We ran DFT (PBE) on TaV2CN2 (P3m1) and found that its mean atomic volume is 9.7 Å³/atom. When La4LuSc3O12 (P-1) (+1% uniaxial strain along [001]) is calculated with PET-MAD-S 1.6 (machine-learned potential), the mean atomic volume is 13.6 Å³/atom. We ran GFN1-xTB (tight binding) on ordered AlP0.5As0.5 (P-4m2) and found that its mean atomic volume is 21.4 Å³/atom. When Rb6ClBr5 (C2/m) is calculated with DFT (r2SCAN), the mean atomic volume is 34.4 Å³/atom. We ran rSCAN on rock-salt zirconium(III) nitride (Fm-3m) (+2.4% isotropic strain within the (001) plane) and found that its mean atomic volume is 12.4 Å³/atom. In experiments on unstrained ZrN (Fm-3m), the volume is 11.99 Å³/atom (diffraction). When ordered CuS0.5Se0.5 (P3m1) is calculated with rev-vdW-DF2, the mean atomic volume is 18.4 Å³/atom. When LiAl2 (Fm-3m) is calculated with PET-OMAD-S (machine-learned potential), the mean atomic volume is 17.2 Å³/atom. When CaCrSnO5 (C2/c) is calculated with PBE+U, the mean atomic volume is 13.6 Å³/atom. When Rb2NiF6 (rubidium hexafluoronickelate(IV)) (Fm-3m) (+1% isotropic strain within the (001) plane) is calculated with PET-OMat-S+D3(BJ) (machine-learned potential), the mean atomic volume is 17.0 Å³/atom. When unstrained Rb2NiF6 (Fm-3m) is measured, the volume is 16.83 Å³/atom (diffraction). We ran SevenNet-l3i5 (machine-learned potential) on CrCuHgZn (P4mm) (at a pressure of 8 GPa) (remark: doubtful: it relaxed to a cell whose proportions differ from the given one's by over 8%) and found that its mean atomic volume is 14.4 Å³/atom. We ran DFT (PBE) on Sn3ZnO4 (Pm-3m) and found that its mean atomic volume is 15.4 Å³/atom. We ran RPBE on ScInO3 (R32) (-1.5% isotropic strain within the (0001) plane) and found that its mean atomic volume is 12.8 Å³/atom. When Sn3Pb3C4Ge2 (P3m1) is calculated with r2SCAN+rVV10, the mean atomic volume is 21.4 Å³/atom. When hexagonal close-packed titanium is calculated with DFT (PBE), the mean atomic volume is 17.3 Å³/atom. Experiment gives it a volume of 17.66 Å³/atom (diffraction). When Sr2SbNbO6 (P4/mmm) is calculated with DFT (PBEsol), the mean atomic volume is 14.6 Å³/atom. We ran DFT (PBE) on Li3TlTe3 (Pm-3m) (+1% isotropic strain within the (111) plane) and found that its mean atomic volume is 31.4 Å³/atom. When δ-WN (P-6m2) is calculated with DFT-LDA, the mean atomic volume is 10.0 Å³/atom. In experiments on it, the volume is 10.23 Å³/atom (diffraction). We ran MS2 on zinc-blende GaSb (F-43m) and found that its mean atomic volume is 28.5 Å³/atom. When Si8C7Ge (Pm) is calculated with DFT (PBEsol), the mean atomic volume is 11.4 Å³/atom. When MoRh5 (Cm) is calculated with DFT (PBEsol), the mean atomic volume is 14.0 Å³/atom. We ran PET-MAD-S 1.6 (machine-learned potential) on Ge2SiN4 (Cc) (+1.5% isotropic strain within the (100) plane) and found that its mean atomic volume is 10.8 Å³/atom. We ran DFT (PBEsol) on Nb2W5 (C2/m) (-1.5% isotropic strain within the (010) plane) and found that its mean atomic volume is 15.9 Å³/atom. When ZnCl2 (zinc(II) chloride) (R-3m) (at a pressure of 0.5 GPa) is calculated with PET-MAD-S 1.6+D3(BJ) (machine-learned potential), the mean atomic volume is 20.6 Å³/atom. Experimentally, ZnCl2 (P21/c) at ambient pressure has a volume of 25.33 Å³/atom (diffraction). We ran DFT (r2SCAN) on C3Si (P-4m2) and found that its mean atomic volume is 8.0 Å³/atom. We ran SCC-DFTB (tight binding) on 4H-metallic silver and found that its mean atomic volume is 19.3 Å³/atom. In experiments on Ag (P63/mmc), the volume is 18.04 Å³/atom (diffraction). When TiCo2Ta (P4/mmm) is calculated with SevenNet-0 (machine-learned potential) (remark: doubtful: it relaxed to a cell whose proportions differ from the given one's by over 8%), the mean atomic volume is 13.9 Å³/atom. When Pb2OTe (R-3m) is calculated with SevenNet-0 (machine-learned potential), the mean atomic volume is 25.9 Å³/atom. We ran SevenNet-l3i5 (machine-learned potential) on In4AlPSb4 (P4mm) (at 8 GPa) and found that its mean atomic volume is 22.5 Å³/atom. When CoNi3Si4 (Pm) (at a pressure of 12 GPa) is calculated with SevenNet-l3i5 (machine-learned potential) (remark: doubtful: it relaxed to a cell whose proportions differ from the given one's by over 8%), the mean atomic volume is 11.4 Å³/atom. We ran DFT-LDA on DyY (P-6m2) and found that its mean atomic volume is 28.8 Å³/atom. We ran PET-OMat-S (machine-learned potential) on ordered Mg0.5Zn0.5O (Cm) (at a pressure of 4 GPa) and found that its mean atomic volume is 11.9 Å³/atom. We ran MACE-MPA-0 (machine-learned potential) on NbMnB4 (Pmmm) (uniaxial [010] strain of -1.5%) and found that its mean atomic volume is 8.6 Å³/atom.